Calculated properties

CAM-B3LYP gives MgO (on the r2SCAN structure) a theoretical minimum vertical gap between the valence and conduction bands of 9.93 eV. In experiments on it, the band gap is 7.8 eV (magnesia). r2SCANh predicts that β-alumina (NaAl<sub>11</sub>O<sub>17</sub>) has an aggregate shear modulus of 76.3 GPa, a Young's modulus of a randomly oriented polycrystal of 199 GPa, a ν (polycrystalline) of 0.305, an elastic stiffness constant C<sub>11</sub> of 356 GPa, an elastic stiffness constant C<sub>12</sub> of 138 GPa and an elastic stiffness constant C<sub>13</sub> of 71.2 GPa. Measurements on NaAl11O17 (P63/mmc) find a Young's modulus of 210 GPa (β-Al2O3), a Poisson's ratio of 0.25 (β-Al2O3), a C11 of 351 GPa (beta alumina, single crystal, optical interferometry) and a C12 of 136 GPa (beta alumina, single crystal, optical interferometry). DFT-LDA predicts that antifluorite K<sub>2</sub>Se (Fm-3m) has a mean atomic volume of 34.5 A^3/atom. Experiment gives it a volume of 37.69 Å³/atom (diffraction). BLYP gives Heusler Ru<sub>2</sub>HfSn (Fm-3m) a mean atomic volume of 17.5 A^3/atom. MS2 gives alpha-La a local spin moment on La of 0.00 μB. revPBE+D3 predicts that AuTeI (P21/c) has a theoretical bandgap of 0.49 eV. In experiments on it, the optical gap is 0.9 eV (approximate value, spectral reflectance). r2SCAN+rVV10 predicts that NaCl has a mean atomic volume of 21.6 A^3/atom. Experimentally, NaCl (Fm-3m) has a volume of 21.99 Å³/atom (293 K, diffraction). r2SCAN meta-GGA predicts that LuCo<sub>3</sub>B<sub>2</sub> (P6/mmm) has a ΔE<sub>f</sub> of -0.44 eV per atom. DFT (PBEsol) gives scheelite-type KIO<sub>4</sub> an a-axis lattice constant of 5.753 Å and a unit-cell edge length c of 12.447 Å. In the lab, it shows a = 5.75, c = 12.63 Å (tetragonal). vdW-DF3-opt2 predicts that GdIr2 (Fd-3m) has a magnetic moment of 2.34 μ_B/atom. Experimentally, it has a saturation moment per atom of 2.28 μB (cubic Laves). HSE06 hybrid DFT gives B1 KF a theoretical minimum vertical gap between the valence and conduction bands of 8.09 eV. Measurements on it find a band gap of 10.7 eV (rocksalt). BEEF-vdW predicts that jacobsite (MnFe<sub>2</sub>O<sub>4</sub>) has a theoretical bandgap of 0.00 eV. In the lab, MnFe2O4 (Fd-3m) shows a band gap of 1.5 eV (nanostructure, 6 nm, diffuse reflectance). HSE06 hybrid DFT predicts that AgAsSe<sub>2</sub> (R-3m) has an a-axis lattice constant of 3.882 Å and a unit-cell edge length c of 19.743 Å. When AgAsSe2 (R-3m) is measured, a = 3.915, c = 20.376 Å (diffraction). r2SCAN meta-GGA predicts that monoclinic CePO<sub>4</sub> has a ΔE<sub>f</sub> of -3.25 eV per atom. In experiments on it, the formation enthalpy is -1964 kJ/mol (powder, 298 K, oxide melt solution calorimetry). r2SCAN+D3 predicts that chalcopyrite AgInSe<sub>2</sub> (I-42d) has a ΔE<sub>f</sub> of -0.51 eV per atom. When AgInSe2 (I-42d) is measured, the formation enthalpy is -241.8 kJ/mol. rev-vdW-DF2 predicts that half-Heusler TiCoSb has a mean atomic volume of 16.8 A^3/atom. optB88-vdW gives olivine Co<sub>2</sub>SiO<sub>4</sub> an a-axis lattice constant of 10.114 Å, a b-axis length of 5.963 Å and a unit-cell edge length c of 4.848 Å. Measurements on it find a = 10.302, b = 6.003, c = 4.782 Å (diffraction, on the paper's own axes). r2SCAN0 predicts that CaGeO<sub>3</sub> perovskite (Pnma) has an elastic stiffness constant C<sub>33</sub> of 388 GPa, an elastic stiffness constant C<sub>44</sub> of 149 GPa and an elastic stiffness constant C<sub>66</sub> of 163 GPa. r2SCAN+rVV10 predicts that Th<sub>7</sub>Rh<sub>3</sub> (P6<sub>3</sub>mc) has a mean atomic volume of 26.8 A^3/atom. When Th7Rh3 (P63mc) is measured, the volume is 27.40 Å³/atom (diffraction). PET-OMATPES (a learned potential that was trained on r2SCAN), at its own relaxed structure and not DFT's predicts that rock-salt TiN (Fm-3m) has a ΔE<sub>f</sub> of -1.92 eV per atom. In experiments on it, the formation enthalpy is -338 kJ/mol (rock-salt (B1), 293 K). optB88-vdW predicts that SrMn<sub>2</sub>As<sub>2</sub> (P-3m1) has a local spin moment on Mn of 3.53 μB. In experiments on it, the ordered moment is 3.6 μB (trigonal CaAl2Si2-type, for Mn, neutron diffraction). r2SCAN+rVV10 predicts that Bi<sub>12</sub>SiO<sub>20</sub> (I23) has an elastic stiffness constant C<sub>33</sub> of 142 GPa, an elastic stiffness constant C<sub>44</sub> of 27.2 GPa and an elastic stiffness constant C<sub>66</sub> of 27.2 GPa. In experiments on it, the C44 is 25 GPa (295 K, piezoelectric resonance). PBE0 gives InI (Cmcm) (on the r2SCAN+rVV10 structure) a theoretical minimum vertical gap between the valence and conduction bands of 2.18 eV. r2SCAN+D4 predicts that skutterudite CeFe4P12 has an incompressibility of 174 GPa. Experimentally, it has a bulk modulus of 162 GPa (filled skutterudite, high-pressure X-ray diffraction). MACE-MPA-0 (a learned potential that was trained on PBE), at its own relaxed structure and not DFT's gives rock-salt NaBr (Fm-3m) a mean atomic volume of 27.6 A^3/atom. In experiments on it, the volume is 26.65 Å³/atom (305 K, diffraction). DFT-LDA gives LaOBr (P4/nmm) an a-axis lattice constant of 4.083 Å and a unit-cell edge length c of 7.190 Å. Experimentally, LaOBr (P4/nmm) has a = 4.145, c = 7.359 Å (PbFCl type). HSE06 hybrid DFT gives antifluorite Be<sub>2</sub>C an a-axis lattice constant of 4.312 Å. Experiment gives it a = 4.33 Å (CaF2 type). PBE0 gives Cd<sub>2</sub>SnO<sub>4</sub> (Pbam) an a-axis lattice constant of 5.568 Å, a b-axis length of 9.963 Å and a unit-cell edge length c of 3.194 Å. Experimentally, it has a = 5.546, b = 9.888, c = 3.193 Å (diffraction, on the paper's own axes). PBE+D3 gives AlBr<sub>3</sub> (P2<sub>1</sub>/c) a theoretical bandgap of 3.92 eV. r2SCAN+rVV10 gives C15 HfV<sub>2</sub> a magnetic moment of 0.13 μ_B/atom. DFT (PBE) gives Pd<sub>2</sub>Al (Pnma) an a-axis lattice constant of 5.480 Å, a b-axis length of 4.096 Å and a unit-cell edge length c of 7.868 Å. DFT (PBEsol) predicts that PrPt (Pnma) has a mean atomic volume of 23.8 A^3/atom.